{"compound": "CaBi2", "space_group": "I4_1/amd", "experimental value": "CaBi2 (Cmcm): volume 30.82 Å³/atom (diffraction)", "method": "r2SCAN", "volume [Å^3/atom]": 31.2}
{"compound": "NiNbS2", "space_group": "P6_3mc", "method": "PBEsol", "theoretical density [g/cm³]": 5.89, "total DOS at the Fermi energy [per eV per atom]": 0.68}